trigonal Te (P3_121), external pressure of 3 GPa / vdW-DF-C09 / calculated band gap: 0.0 eV; vs measured: Te (P3221) at ambient pressure: band gap = 0.33 eV
WMoS3Se, free-standing 2D crystal / r2SCAN meta-GGA / calculated band gap: 1.7 eV
CdNiCl4, free-standing 2D crystal / PBEsol+U / calculated band gap: 3.8 eV
wurtzite AlN (P63mc), +2.4% shear strain between [0001] and [1-100] / PW91 / calculated band gap: 4.0 eV; vs measured: unstrained AlN (wurtzite, P63mc): band gap = 6.1 eV (0 K)